V3W3Cr2, (010) film, about 8 Å thick ({110} on the underlying tetragonal axes), with Nb for the outermost V by DFT (PBEsol) -> work function 4.8 eV
YZr2N3 in I4/mmm, (001) surface, 13.9 Å film by TM (remark: doubtful) -> work function 2.3 eV
cubic NaReF₆(001) surface in Fm3̄m, d_slab = 4.2 Å by DFT (r2SCAN) (remark: doubtful: the run may have ended in a false, metastable or unconverged electronic or spin state) -> work function 6.0 eV
tetragonal Ta₄NbC₄(001) surface in I4/m, d_slab = 4.4 Å by HISS+SOC -> work function 3.4 eV
Au2SbTe in R-3m, (11-20) surface, 8.1 Å film by r2SCAN+SOC -> work function 4.9 eV
TiCo2Al2, (100) film, about 11 Å thick, with Ge for the outermost Al by hybrid DFT (HSE06) (remark: doubtful) -> work function 4.3 eV
orthorhombic V₃AsN(110) surface in Cmcm, d_slab = 11.7 Å by r2SCAN+D3(BJ)-ATM -> work function 3.9 eV
hexagonal Sr₂Zn₆Ga₃(101̄0) surface in P6̄2m, d_slab = 20.0 Å by hybrid DFT (HSE06) -> work function 3.2 eV
tetragonal IrPt(100) surface in P4/nmm, d_slab = 9.6 Å by DFT (PBEsol) -> work function 5.1 eV
InGa₄Bi, (11-20) film, thickness ~7 Å, Ge replacing the outermost Ga atoms by N12 (remark: doubtful) -> work function 3.7 eV
tetragonal LaPd₅Ag₂(100) surface in I4/mmm, d_slab = 10.4 Å by AM05 -> work function 4.0 eV
tetragonal Sc₄Ni₅Zn(110) surface in P4/mmm, d_slab = 8.8 Å by DFT (r2SCAN) -> work function 3.7 eV
Sc2SbBi in Pbcm, (010) surface, 10.8 Å film by optB86b-vdW -> work function 4.7 eV
trigonal Ti₃TaNb₂Ru₆(101̄0) surface in P3̄m1, d_slab = 11.4 Å by DFT (PBEsol) -> work function 3.9 eV
rhombohedral Ti₂Ni₃Cu₃(101̄0) surface in R32, d_slab = 9.8 Å by hybrid DFT (HSE06) -> work function 4.2 eV
cubic VMo(110) surface in Fd3̄m, d_slab = 12.9 Å by DFT (r2SCAN) -> work function 4.7 eV
RhNiP in P-62m, (10-10) surface, 10.2 Å film by DFT (r2SCAN) -> work function 4.9 eV
orthorhombic SrCo₂GeN(100) surface in Cmcm, d_slab = 7.8 Å by hybrid DFT (HSE06) -> work function 3.7 eV
tetragonal Nb₅Ru₃(110) surface in P4/mmm, d_slab = 4.5 Å by DFT (PBEsol) -> work function 4.3 eV
tetragonal SrNbIr(100) surface in P4/nmm, d_slab = 11.3 Å by r2SCAN+D3(BJ) -> work function 3.2 eV
tetragonal HfTiN₂(001) surface in I4₁/amd, d_slab = 8.7 Å by DFT (r2SCAN) -> work function 2.1 eV
CrRu3 in Imm2, (100) surface, 5.3 Å film by HISS -> work function 4.7 eV
orthorhombic Au₃Al₂(100) surface in Pnma, d_slab = 6.0 Å by HSEsol -> work function 4.5 eV
IrPd2Zn5 in I4/mmm, (100) surface, 9.7 Å film by DFT (PBEsol) -> work function 4.7 eV
Pd8Au2Te in C2/m, (100) surface, 20.6 Å film by r2SCAN+SOC -> work function 5.1 eV
tetragonal BaAu₂SnSb(100) surface in I4̄m2, d_slab = 9.4 Å by DFT (LDA) -> work function 3.7 eV
TiPdGe in P-6m2, (11-20) surface, 10.6 Å film by r2SCAN+rVV10 -> work function 4.5 eV
Ag₂Sn, (100) film, thickness ~7 Å, Bi replacing the outermost Sn atoms by HISS (remark: doubtful) -> work function 4.3 eV
B19 WIr in Pmma, (110) surface, 10.5 Å film by DFT (LDA) -> work function 4.9 eV
Nb₂Cu, (001) film, thickness ~9 Å, Cr replacing the outermost Nb atoms by v2-sregTM -> work function 4.0 eV
monoclinic Co₃Ag₂Al(100) surface in C2/m, d_slab = 8.1 Å by DFT (r2SCAN) -> work function 4.2 eV
face-centered cubic Pd(111) surface, d_slab = 17.9 Å by DFT (LDA) -> work function 5.7 eV; vs lab value: work function = 5.67 eV ((111) face, from a review of measurements)